Calculated properties

At the DFT (r2SCAN) level, Ba2Zn3F10 in C2/m shows an elastic constant C44 of 36.6 GPa, an elastic constant C55 of 28.1 GPa, an elastic constant C66 of 32.3 GPa, an elastic constant C15 of -2.3 GPa, an elastic constant C25 of 3.3 GPa and an elastic constant C35 of 5.9 GPa.

At the DFT (r2SCAN) level, Zr2NbC2 in C2/m shows an elastic constant C11 of 335 GPa, an elastic constant C12 of 89.5 GPa, an elastic constant C13 of 118 GPa, an elastic constant C22 of 332 GPa, an elastic constant C23 of 130 GPa and an elastic constant C33 of 316 GPa.

According to DFT (r2SCAN), Ho3Ir2Ge3 in Cmcm has an elastic constant C11 of 219 GPa, an elastic constant C12 of 79.7 GPa, an elastic constant C13 of 91.8 GPa, an elastic constant C22 of 197 GPa, an elastic constant C23 of 75.3 GPa and an elastic constant C33 of 183 GPa.

At the DFT (r2SCAN) level, Nb2Ni12P7 in P-6 shows an elastic constant C11 of 330 GPa, an elastic constant C12 of 177 GPa, an elastic constant C13 of 163 GPa, an elastic constant C33 of 307 GPa and an elastic constant C44 of 86.9 GPa.

According to DFT (r2SCAN), SrPt2Ga in R-3m has an elastic constant C11 of 200 GPa, an elastic constant C12 of 76.5 GPa, an elastic constant C13 of 79.6 GPa, an elastic constant C33 of 215 GPa, an elastic constant C44 of 40.6 GPa and an elastic constant C14 of -0.2 GPa.

At the DFT (r2SCAN) level, perovskite potassium trifluorozincate shows an elastic constant C11 of 145 GPa, an elastic constant C12 of 54.7 GPa and an elastic constant C44 of 36.9 GPa. As measured, it has a C11 of 134.5 GPa, a C12 of 52.7 GPa and a C44 of 38.1 GPa.

According to DFT (r2SCAN), RhPt2Ga8 in C2/m has an elastic constant C11 of 168 GPa, an elastic constant C12 of 92.1 GPa, an elastic constant C13 of 83.1 GPa, an elastic constant C22 of 97.8 GPa, an elastic constant C23 of 99.9 GPa and an elastic constant C33 of 196 GPa.

According to r2SCAN+rVV10, InAlSnF6 in Cm has an elastic constant C46 of -1.6 GPa.

According to DFT (r2SCAN), RhIrTaO6 in P42nm has an elastic constant C11 of 313 GPa, an elastic constant C12 of 245 GPa, an elastic constant C13 of 219 GPa, an elastic constant C33 of 417 GPa, an elastic constant C44 of 97.8 GPa and an elastic constant C66 of 247 GPa.

At the DFT (r2SCAN) level, BaMgAg2In in I-4m2 shows an elastic constant C11 of 53.2 GPa, an elastic constant C12 of 39.1 GPa, an elastic constant C13 of 38.5 GPa, an elastic constant C33 of 62.6 GPa, an elastic constant C44 of 20.5 GPa and an elastic constant C66 of 10.8 GPa.

According to DFT (r2SCAN), CaBiO3 in R3 has an elastic constant C15 of 3.2 GPa.

At the r2SCAN+rVV10 level, MnCrTe4 in P2/m shows an elastic constant C44 of 23.6 GPa, an elastic constant C55 of 12.1 GPa, an elastic constant C66 of 11.6 GPa, an elastic constant C15 of 0.7 GPa, an elastic constant C25 of -7.9 GPa and an elastic constant C35 of 8.6 GPa.

At the DFT (r2SCAN) level, CoAl3 in P63/mmc shows an elastic constant C11 of 263 GPa, an elastic constant C12 of 133 GPa, an elastic constant C13 of 40.6 GPa, an elastic constant C33 of 310 GPa and an elastic constant C44 of 73.4 GPa.

At the r2SCAN+U level, CaLaFeSbO6 in P1 shows an elastic constant C11 of 236 GPa, an elastic constant C12 of 123 GPa, an elastic constant C13 of 108 GPa, an elastic constant C22 of 218 GPa, an elastic constant C23 of 109 GPa and an elastic constant C33 of 199 GPa.

At the DFT (r2SCAN) level, Sc2MnNiGa4 in Amm2 shows an elastic constant C11 of 172 GPa, an elastic constant C12 of 89.6 GPa, an elastic constant C13 of 57.0 GPa, an elastic constant C22 of 192 GPa, an elastic constant C23 of 49.1 GPa and an elastic constant C33 of 181 GPa.

According to r2SCAN+U, tetratitanium heptoxide (Ti4O7) in P1 has an elastic constant C45 of -0.5 GPa, an elastic constant C46 of 4.4 GPa and an elastic constant C56 of -8.8 GPa.

At the DFT (r2SCAN) level, Sr3Pd2Sn4 in C2/m shows an elastic constant C44 of 32.0 GPa, an elastic constant C55 of 29.6 GPa, an elastic constant C66 of 32.8 GPa, an elastic constant C15 of -12.5 GPa, an elastic constant C25 of -7.7 GPa and an elastic constant C35 of -12.8 GPa.

At the r2SCAN+U level, Zn2Co3O8 in P63mc shows an elastic constant C11 of 340 GPa, an elastic constant C12 of 135 GPa, an elastic constant C13 of 118 GPa, an elastic constant C33 of 225 GPa and an elastic constant C44 of 45.3 GPa.

According to DFT (r2SCAN), double perovskite barium dysprosium niobate has an elastic constant C11 of 304 GPa, an elastic constant C12 of 75.1 GPa and an elastic constant C44 of 71.8 GPa.

According to DFT (r2SCAN), La2RhCuZn4 in Amm2 has an elastic constant C11 of 95.6 GPa, an elastic constant C12 of 86.3 GPa, an elastic constant C13 of 43.5 GPa, an elastic constant C22 of 121 GPa, an elastic constant C23 of 58.4 GPa and an elastic constant C33 of 107 GPa.

According to DFT (r2SCAN), Y2NiAuGa4 in Amm2 has an elastic constant C44 of 52.9 GPa, an elastic constant C55 of 62.4 GPa and an elastic constant C66 of 88.0 GPa.

At the DFT (r2SCAN) level, Ca2YCu in P4mm shows an elastic constant C11 of 69.8 GPa, an elastic constant C12 of 9.0 GPa, an elastic constant C13 of 17.8 GPa, an elastic constant C33 of 54.3 GPa, an elastic constant C44 of 16.7 GPa and an elastic constant C66 of 14.4 GPa.

At the r2SCAN+rVV10 level, C12H24AgI3S6 in C2/m shows an elastic constant C46 of -1.1 GPa.

According to DFT (r2SCAN), RuMo2Se4 in P-1 has an elastic constant C24 of -3.2 GPa, an elastic constant C25 of 2.4 GPa, an elastic constant C26 of -4.5 GPa, an elastic constant C34 of 2.6 GPa, an elastic constant C35 of -12.3 GPa and an elastic constant C36 of 1.3 GPa.

At the DFT (r2SCAN) level, yttrium carbodiimide (Y2(CN2)3) in C2/m shows an elastic constant C44 of 25.5 GPa, an elastic constant C55 of 33.8 GPa, an elastic constant C66 of 46.3 GPa, an elastic constant C15 of 14.7 GPa, an elastic constant C25 of 5.6 GPa and an elastic constant C35 of 8.2 GPa.

According to DFT (r2SCAN), SrAlH5 in Pbcm has an elastic constant C44 of 31.4 GPa, an elastic constant C55 of 12.2 GPa and an elastic constant C66 of 30.7 GPa.

According to DFT (r2SCAN), HfRhZn2 in Pmmn has an elastic constant C44 of 72.9 GPa, an elastic constant C55 of 44.1 GPa and an elastic constant C66 of 57.3 GPa.

At the DFT (r2SCAN) level, Ca3SeO6 in P21/c shows an elastic constant C44 of 76.5 GPa, an elastic constant C55 of 64.8 GPa, an elastic constant C66 of 83.5 GPa, an elastic constant C15 of -0.6 GPa, an elastic constant C25 of -20.2 GPa and an elastic constant C35 of 24.7 GPa.

According to DFT (r2SCAN), Mn2Co3Ga in Cmmm has an elastic constant C44 of 135 GPa, an elastic constant C55 of 151 GPa and an elastic constant C66 of 59.6 GPa.

At the DFT (r2SCAN) level, HfTiZnIn in P4mm shows an elastic constant C11 of 177 GPa, an elastic constant C12 of 64.3 GPa, an elastic constant C13 of 79.8 GPa, an elastic constant C33 of 160 GPa, an elastic constant C44 of 83.8 GPa and an elastic constant C66 of 48.1 GPa.

According to r2SCAN+U, ScCr2VO6 in R3 has an elastic constant C11 of 357 GPa, an elastic constant C12 of 164 GPa, an elastic constant C13 of 153 GPa, an elastic constant C33 of 306 GPa, an elastic constant C44 of 110 GPa and an elastic constant C14 of -5.6 GPa.

According to DFT (r2SCAN), Pd8Si2Te in C2/m has an elastic constant C44 of 70.2 GPa, an elastic constant C55 of 33.1 GPa, an elastic constant C66 of 75.0 GPa, an elastic constant C15 of -15.5 GPa, an elastic constant C25 of -0.3 GPa and an elastic constant C35 of -1.8 GPa.